* IrRu, (0001) slab, t_film ≈ 9 Å, surface ∥ parent {0001}_hex, Rh replacing the outermost Ir: DFT (PBE) mean density of states in a window of roughly ±0.2 eV centred on EF 1.213 states/eV per atom
* Hf3S4Se2 in P3m1, #156, Se_S^0 (site 3 of 4), 36-site supercell: HSE03 calculated largest eigenvalue gap in the neighborhood of the Fermi level 0.903 eV, calculated highest occupied to lowest unoccupied eigenvalue gap 0.903 eV
* fcc Cu, (311) face, 9.7 Å thick layer: EAM (force field) surface energy per unit area 1.41 J/m²; vs measured: Cu (Fm-3m): mean surface energy = 1.72 J/m² (polycrystal)
* AgCo in P-6m2, #187, (11-20) face, 5.3 Å thick layer: DFT (PBEsol) avg. NN distance rNN 2.403 angstrom, distance between the top and bottom atomic planes of the slab 4.265 angstrom, shortest interatomic distance d_min 2.192 angstrom
* PtS2 in P-3m1, #164, two-dimensional structure, 1-layer: hybrid DFT (HSE06) calculated band gap Eg 2.75 eV; vs measured: PtS2 (P-3m1): optical gap = 1.6 eV (nanostructure, 1 layer)
* orthorhombic PtSi, (100) face, 11.2 Å thick layer: PET-OMAD-S (machine-learned potential) surface energy per unit area 1.64 J/m²
* Zn6SeTe5 in C2, #5, (100) face, 6.4 Å thick layer: HSE06@PBE IP 5.83 eV
* tetragonal zircon VBiO4, (110) face, 10.5 Å thick layer: vdW-DF conduction band minimum below the vacuum level 5.06 eV
* SnZn2SiN4 in Pc, #7: DFT (r2SCAN) hole effective mass (harmonic mean over directions) 0.915 m0
* TiZrO4 in P2/c, #13: HSEsol calculated minimum direct energy gap 4.276 eV; vs measured: TiZrO4 (alloy, Pbcn): band gap = 3.65 eV (diffuse reflectance at room temperature)
* SnSiO4 in P2_1, #4: DFT (PBEsol) hole effective mass (harmonic mean over directions) 4.577 m0, modulus of rigidity (Hill average) 25.06 GPa, isotropic Young's modulus in the Voigt–Reuss–Hill (VRH) scheme 56.54 GPa, Hill-averaged Poisson ratio 0.128, speed of sound (longitudinal, polycrystalline) 3.847 km/s, speed of sound (shear waves, polycrystal) 2.513 km/s
* Al2CuRu in P4/mmm, #123, (110) face, 6.4 Å thick layer: DFT (PBEsol) WF 4.80 eV